DFT results

Crystal	Symmetry	Method	Remark	Result	observed
CrTi<sub>7</sub>(CO<sub>3</sub>)<sub>16</sub>	P-1	DFT-r2SCAN	the magnetic order is undecided	highest magnetic moment on any atom 1.75 μB; net magnetization 0.03 T; ferromagnetic stabilization energy relative to the lowest competing magnetic order 0.0 meV per magnetic atom	-
Rh<sub>16</sub>HfW<sub>7</sub>O<sub>48</sub>	Fmmm	DFT-r2SCAN	the magnetic order is undecided	highest magnetic moment on any atom 0.12 μB; net magnetization 0.03 T	-
Ca<sub>24</sub>Ru<sub>5</sub>MoO<sub>36</sub>	P-3	DFT-r2SCAN	the magnetic order is undecided	highest magnetic moment on any atom 1.09 μB; net magnetization 0.00 T	-
Sr<sub>23</sub>PtNb<sub>4</sub>O<sub>32</sub>	Amm2	DFT-r2SCAN	-	highest magnetic moment on any atom 0.40 μB; net magnetization 0.02 T	-
YCo8O4(PO4)3F4	P1	r2SCAN+U	-	highest magnetic moment on any atom 2.85 μB; net magnetization 0.00 T; ferromagnetic stabilization energy relative to the lowest competing magnetic order -27.3 meV per magnetic atom	-
Hg<sub>15</sub>Cd<sub>16</sub>MoO<sub>16</sub>Se<sub>16</sub>	P1	DFT-r2SCAN	the magnetic order is undecided	highest magnetic moment on any atom 1.36 μB; net magnetization 0.02 T; abs(P(E<sub>F</sub>)) 1 %; ferromagnetic stabilization energy relative to the lowest competing magnetic order -1 meV per magnetic atom	-
YGa	Cmcm	r2SCAN+rVV10	-	highest magnetic moment on any atom 0.10 μB; net magnetization 0.06 T; abs(P(E<sub>F</sub>)) 42 %; ferromagnetic stabilization energy relative to the lowest competing magnetic order 11 meV per magnetic atom	-
Ti<sub>2</sub>Co<sub>3</sub>Pt<sub>3</sub>	Pmmm	DFT-r2SCAN	-	highest magnetic moment on any atom 1.65 μB; net magnetization 0.29 T; abs(P(E<sub>F</sub>)) 81 %; ferromagnetic stabilization energy relative to the lowest competing magnetic order 54 meV per magnetic atom	-
ErMnNi<sub>4</sub>	F-43m	DFT-r2SCAN	4f moments left out	highest magnetic moment on any atom 4.11 μB; net magnetization 0.82 T; abs(P(E<sub>F</sub>)) 72 %; ferromagnetic stabilization energy relative to the lowest competing magnetic order 90 meV per magnetic atom	-
GdInO3	P63cm	r2SCAN+rVV10	the magnetic order is undecided	highest magnetic moment on any atom 6.87 μB; net magnetization 0.38 T; ferromagnetic stabilization energy relative to the lowest competing magnetic order -3 meV per magnetic atom	-
Sr<sub>23</sub>CuHf<sub>4</sub>O<sub>32</sub>	Cm	r2SCAN0	the magnetic order is undecided	highest magnetic moment on any atom 0.72 μB; net magnetization 0.01 T	-
Ta2Ni3Ga	P63/mmc	r2SCAN+rVV10	-	highest magnetic moment on any atom 0.45 μB; net magnetization 0.36 T; abs(P(E<sub>F</sub>)) 56 %; ferromagnetic stabilization energy relative to the lowest competing magnetic order 10 meV per magnetic atom	-
YMnIr	P1	DFT-r2SCAN	-	highest magnetic moment on any atom 3.61 μB; net magnetization 0.01 T; abs(P(E<sub>F</sub>)) 13 %; ferromagnetic stabilization energy relative to the lowest competing magnetic order -127.6 meV per magnetic atom	-
Gd<sub>2</sub>W<sub>3</sub>O<sub>12</sub>	Pbcn	DFT-r2SCAN	the magnetic order is undecided	highest magnetic moment on any atom 6.86 μB; net magnetization 0.00 T; ferromagnetic stabilization energy relative to the lowest competing magnetic order 0.0 meV per magnetic atom	-
KRuO<sub>4</sub>	I4<sub>1</sub>/a	DFT-HSE06	-	highest magnetic moment on any atom 0.38 μB; net magnetization 0.00 T; ferromagnetic stabilization energy relative to the lowest competing magnetic order -5 meV per magnetic atom	ordered moment = 0.57 μB (for Ru, 3.5 K, neutron powder diffraction)
LiNi3O4	Pm-3m	r2SCAN+U	the magnetic order is undecided	highest magnetic moment on any atom 1.59 μB; net magnetization 0.28 T; abs(P(E<sub>F</sub>)) 33 %; ferromagnetic stabilization energy relative to the lowest competing magnetic order -1 meV per magnetic atom	-